Computed values

hafnium platinum selenide Hf$_{3}$PtSe$_{8}$ [P$\bar{3}$m1], +0.8% biaxial strain in the (0001) plane / r2SCAN+D3(BJ) (remark: without LO-TO splitting) / highest optical phonon frequency at Γ: 232 cm^-1
wurtzite CdS [P6$_{3}$mc], -2.25% uniaxial strain along [1-100] / Stillinger-Weber (force field) (remark: without LO-TO splitting) / highest optical phonon frequency at Γ: 388 cm^-1 [lab value: CdS (F-43m): highest zone-centre phonon = 246 cm⁻¹ (film, 4.1 nm, 100 K, in situ resonant Raman)]